The (10-10) surface of wurtzite GaN (P63mc) (5.5 Å film) was studied in HSE06@PBE, where its electron affinity equals 3.48 eV. Measurements on it find an electron affinity of 4.06 eV ((10-10) face, scanning tunnelling spectroscopy in vacuum). Aluminum-site zinc (Zn<sub>Al</sub>) in yttrium orthoaluminate (YAlO<sub>3</sub>) (R32) (1 in 8) was studied in DFT (PBE), where its total spin magnetic moment of the cell equals 1 Bohr magnetons and its maximum local spin moment equals 0.126 Bohr magnetons. Bi substituting for Te (site 4 of 5) in In2Sb2SeTe5 (Cm) (10% Bi) was studied in PBE+D3(BJ), where its mean density of states in a window of roughly ±0.4 eV centred on E<sub>F</sub> equals 0.362 states/eV per atom. A (010) slab of titanium monosilicide (TiSi) (Cmmm) (8.4 Å film) was studied in r2SCAN meta-GGA, where its work function equals 3.53 eV. Within optB88-vdW, cesium-site potassium (K<sub>Cs</sub>) in CsHg<sub>2</sub> (Fd-3m) (1 in 8) (remark: doubtful: it includes the strain energy of another functional's geometry) is found to have a substitution energy of 0.00 eV. Within PBE+D3(BJ), a (0001) slab of gray antimony (Sb) (3.7 Å film) is found to have a surface energy σ of 0.38 J/m2. Within DFT (PBEsol), a 2D sheet of ScInSb<sub>4</sub>Se<sub>8</sub>Br<sub>2</sub> is found to have a calculated band gap of 1.18 eV. rock-salt KCl (Fm-3m) was studied in r2SCAN meta-GGA, where its formation energy from the elements equals -2.24 eV/atom. When it is measured, the formation enthalpy is -104.3 kcal/mol (298 K). Within DFT (PBEsol), Co substituting for Pt (site 2 of 2) in PdPt3Si4 (Amm2) (16.7% Co) is found to have a cell length a of 3.352 angstrom, a lattice parameter b of 6.699 angstrom, a c-axis length of 9.849 angstrom, a mean distance between the dopant and its 6 nearest neighbours of 2.392 angstrom and a change in average atomic volume of -3.002 %. the (100) Ga<sub>2</sub>AlP<sub>3</sub> surface (Imm2) (7.7 Å film) was studied in DFT (PBE) (remark: doubtful: it includes the strain energy of another functional's geometry), where its surface energy σ equals 0.81 J/m2. Within DFT (PBE), the (100) GaAlN<sub>2</sub> surface (Pmn2<sub>1</sub>) (4.8 Å film) is found to have an ionization potential of 5.45 eV. Within optB88-vdW, Hf substituting for Zr in ZrTi2N3 (I4/mmm) (1 in 5) is found to have a mean density of states in a window of roughly ±0.4 eV centred on E<sub>F</sub> of 0.396 states/eV per atom. Within r2SCAN meta-GGA, Li substituting for Cd in CdZn7S8 (P3m1) (1 in 4) is found to have a substitution energy of -0.11 eV. Ruthenium-site bismuth (Bi<sub>Ru</sub>) in ruthenium dioxide (RuO<sub>2</sub>) (P4<sub>2</sub>/mnm) (25% Bi) was studied in DFT (PBEsol), where its mean density of states in a window of roughly ±0.4 eV centred on E<sub>F</sub> equals 0.640 states/eV per atom. Ba2SrHf2TiO9 (Cmmm) was studied in DFT (PBEsol), where its electron band mass equals 0.73 m_0. Within DFT (PBEsol), CaSn3S4 (Pm-3m) is found to have a bulk modulus of 62 GPa. Within optB88-vdW, gallium-site cadmium (Cd<sub>Ga</sub>) in GaAl (Aem2) (1 in 16) (remark: doubtful: it includes the strain energy of another functional's geometry) is found to have a substitution energy of 0.53 eV. Within r2SCAN meta-GGA, Zr substituting for Ti in Ti2WSi6 (C222) (1 in 8) is found to have a mean density of states in a window of roughly ±0.4 eV centred on E<sub>F</sub> of 0.275 states/eV per atom. CdZnCl<sub>4</sub> (C2/m) was studied in PET-OMAD-S+D3(BJ) (machine-learned potential) (remark: without LO-TO splitting), where its maximum zone-center phonon frequency (no LO-TO splitting) equals 250 cm⁻¹. A thin (001)-oriented layer of dicopper antimonide (Cu<sub>2</sub>Sb) (about 12 Å thick, with Pb for the outermost Sb) was studied in DFT (PBE), where its mean nearest-neighbour distance equals 2.621 angstrom, its z<sub>max</sub> − z<sub>min</sub> of the atomic positions equals 10.65 angstrom and its distance from a substituent to the closest unsubstituted atom of the slab equals 2.944 angstrom. Within DFT (PBEsol), the (11-20) surface of CoFe (R-3m) (5.0 Å film) (remark: doubtful) is found to have a mean density of states in a window of roughly ±0.2 eV centred on E<sub>F</sub> of 1.122 states/eV per atom and a spin polarization ratio near the Fermi energy of -67.58 %. Within r²SCAN+D3(BJ), a 2D sheet of AgP<sub>2</sub>BiSe<sub>6</sub> (R-3) (1 layer) (remark: doubtful) is found to have an electron affinity of 3.97 eV. Within DFT (PBEsol), the (100) CaBGeP surface (P4/nmm) (10.0 Å film) is found to have a work function of 3.75 eV. Within DFT (PBE), cubic Laves phase HfNi<sub>2</sub> is found to have a cell length a of 6.921 angstrom. Measurements on it find a = 6.906 Å (diffraction). KAgSiO<sub>3</sub> (C2/c) was studied in r2SCAN meta-GGA, where its formation energy from the elements equals -1.94 eV/atom. Within LAK, platinum-site gold (Au<sub>Pt</sub>) (site 2 of 4) in Pt<sub>4</sub>NiSi<sub>5</sub> (P3m1) (1 in 12) (remark: doubtful: it includes the strain energy of another functional's geometry) is found to have a substitution energy of 1.56 eV. Sn<sub>2</sub>Si<sub>4</sub>C<sub>5</sub>Ge (Pm) was studied in DFT (PBE), where its mean density of states in a window of roughly ±0.4 eV centred on E<sub>F</sub> equals 0.086 states/eV per atom. Within TPSS, CoCdSb<sub>4</sub> (P2<sub>1</sub>/c) is found to have a mean density of states in a window of roughly ±0.4 eV centred on E<sub>F</sub> of 0.650 states/eV per atom. Within PW91, P substituting for N in a sheet of Y2BNBr2 (1 in 4) (remark: doubtful: it includes the strain energy of another functional's geometry) is found to have a substitution energy of 0.98 eV. A 2D sheet of BiSb<sub>3</sub>Se<sub>2</sub>Te<sub>4</sub> (Pm) (2 layers) was studied in PBE+D3(BJ), where its electron affinity equals 4.39 eV. Within DFT (PBE), InGa<sub>2</sub>AlP<sub>4</sub> (Aem2) is found to have a formation energy referenced to the Pmm2 phases of Ga<sub>3</sub>AlP<sub>4</sub> and In<sub>3</sub>AlP<sub>4</sub> of 6.984 meV per atom. Within Stillinger-Weber (force field), Zn<sub>3</sub>HgS<sub>2</sub>Te<sub>2</sub> (P3m1) is found to have a G<sub>VRH</sub> of 30.08 GPa, a Young's modulus (Voigt–Reuss–Hill average) of 80.19 GPa, an elastic modulus C<sub>11</sub> of 135.5 GPa, an elastic modulus C<sub>12</sub> of 68.93 GPa, an elastic modulus C<sub>13</sub> of 51.28 GPa and an elastic modulus C<sub>33</sub> of 112.7 GPa.